DFT results

MnCo2Pt (I4/mmm) by r2SCAN -> calculated energy gap 0.00 eV
ZnCN2 (zinc carbodiimide) (I-4m2, no. 119) by r2SCAN+rVV10 -> calculated energy gap 3.17 eV; vs lab value: ZnCN2 (I-42d): band gap = 4.32 eV (indirect gap)
Cr6GaGe (Pm-3) by r2SCAN -> calculated energy gap 0.00 eV
RbI (rubidium iodide) (F-43m, no. 216) by r2SCAN -> calculated energy gap 4.36 eV; vs lab value: RbI (rocksalt, Fm-3m): band gap = 6.0 eV (80 K, direct, Γ15(3/2)-Γ1 interband threshold, optical absorption)
ThP2S6 (P42/m) by HSE06 -> calculated energy gap 3.50 eV
AuO (C2/m, no. 12) by HSE06 -> calculated energy gap 0.73 eV
GaTaO4 (gallium orthotantalate) (I4_1/a, no. 88) by HSE06 -> calculated energy gap 4.91 eV; vs lab value: GaTaO4 (P2/c): band gap = 4.61 eV (powder, diffuse reflectance)
K2MgZnP2 (P-4m2, no. 115) by HSEsol -> calculated energy gap 1.74 eV